DFT results

monoclinic zirconium orthosilicate in #13 by DFT (PBE) => atomic volume 11.5 Å³/atom; vs lab value: ZrSiO4 (I41/amd): volume = 10.88 Å³/atom (diffraction)
monoclinic InGaNAs in #6, ε_biax = -0.5% in the (001) plane by DFT (PBE) => lattice constant a 6.562 angstrom, b-axis lattice constant 3.742 angstrom, unit-cell edge length c 12.86 angstrom, crystal density 5.843 g/cm3, average nearest-neighbor distance ⟨dNN⟩ 2.183 angstrom, distance from indium to the closest atom in its first coordination shell 2.180 angstrom
Au4NF in P-43m by DFT (PBEsol) => crystal density 12.52 g/cm3
orthorhombic SnSi2CGe2 in #44 by DFT (PBEsol) => largest Sn–ligand distance in the first coordination shell 2.262 angstrom